Crystal & Symmetry & Method & Remark & Result & experiment \\
\hline
Fe$_3$V$_5$O$_{12}$ & R3 & r2SCAN+U & - & maximum atomic magnetic moment μ$_{max}$ 3.87 μ_B; magnetic polarization J 0.29 T; FM stabilisation energy against the most favourable competing order -150 meV per magnetic atom & - \\
AuSnF8 & Cc & DFT-r2SCAN & - & maximum atomic magnetic moment μ$_{max}$ 0.40 μ_B; magnetic polarization J 0.00 T; FM stabilisation energy against the most favourable competing order -2 meV per magnetic atom & - \\
CoF$_4$ (cobalt tetrafluoride) & C2/c & r2SCAN+U & - & maximum atomic magnetic moment μ$_{max}$ 2.26 μ_B; magnetic polarization J 0.00 T & - \\
Mn$_2$TiO$_6$ & Pm & r2SCAN+rVV10 & - & maximum atomic magnetic moment μ$_{max}$ 2.52 μ_B; magnetic polarization J 0.00 T; FM stabilisation energy against the most favourable competing order -28 meV per magnetic atom & - \\
UAsS & I4/mmm & DFT-r2SCAN & the magnetic order is undecided & maximum atomic magnetic moment μ$_{max}$ 2.38 μ_B; magnetic polarization J 0.47 T; absolute spin polarisation at the Fermi level 83 %; FM stabilisation energy against the most favourable competing order 1 meV per magnetic atom & UAsS (P4/nmm): ordered moment = 1.24 μB (for U, 4 K, neutron powder diffraction), saturation moment per atom = 0.39 μB (4.2 K, spontaneous moment from easy-axis magnetisation) \\
CaMnInO4 & C2 & r2SCAN+U+rVV10 & - & maximum atomic magnetic moment μ$_{max}$ 3.31 μ_B; magnetic polarization J 0.00 T; FM stabilisation energy against the most favourable competing order -4 meV per magnetic atom & - \\
NaMnAsPO$_7$ & P1 & PBE+U & - & maximum atomic magnetic moment μ$_{max}$ 3.43 μ_B; magnetic polarization J 0.00 T; FM stabilisation energy against the most favourable competing order -1 meV per magnetic atom & - \\
KBa$_2$FeO$_3$ & P4mm & DFT-r2SCAN & the magnetic order is undecided & maximum atomic magnetic moment μ$_{max}$ 2.49 μ_B; magnetic polarization J 0.24 T; absolute spin polarisation at the Fermi level 100 %; FM stabilisation energy against the most favourable competing order 0.0 meV per magnetic atom & - \\
YMnCu & Imma & DFT-r2SCAN & - & maximum atomic magnetic moment μ$_{max}$ 3.82 μ_B; magnetic polarization J 0.00 T; absolute spin polarisation at the Fermi level 0.0 %; FM stabilisation energy against the most favourable competing order -114.7 meV per magnetic atom & - \\
Mn$_3$Ga$_2$O$_8$ & C2/m & DFT-r2SCAN & - & maximum atomic magnetic moment μ$_{max}$ 3.21 μ_B; magnetic polarization J 0.00 T; FM stabilisation energy against the most favourable competing order -39 meV per magnetic atom & - \\
Co$_2$RhPt$_2$ & P4/m & DFT-r2SCAN & - & maximum atomic magnetic moment μ$_{max}$ 2.22 μ_B; magnetic polarization J 0.98 T; absolute spin polarisation at the Fermi level 45 %; FM stabilisation energy against the most favourable competing order 47 meV per magnetic atom & - \\
Na$_4$CuFe$_3$O$_8$ & R$\bar{3}$m & r2SCAN+U & - & maximum atomic magnetic moment μ$_{max}$ 4.02 μ_B; magnetic polarization J 0.00 T; FM stabilisation energy against the most favourable competing order -2 meV per magnetic atom & - \\